First-principles data

When AsB₄P₂Sb in #115 is calculated with r2SCAN meta-GGA (remark: without LO-TO splitting), the top optical phonon is 752 cm-1. Experiment gives Rb2SnCl6 (Fm-3m) a volume of 28.94 Å³/atom (diffraction). We ran DFT-LDA on vacancy-ordered double perovskite rubidium hexachlorostannate and found that its volume is 26 Å³/atom.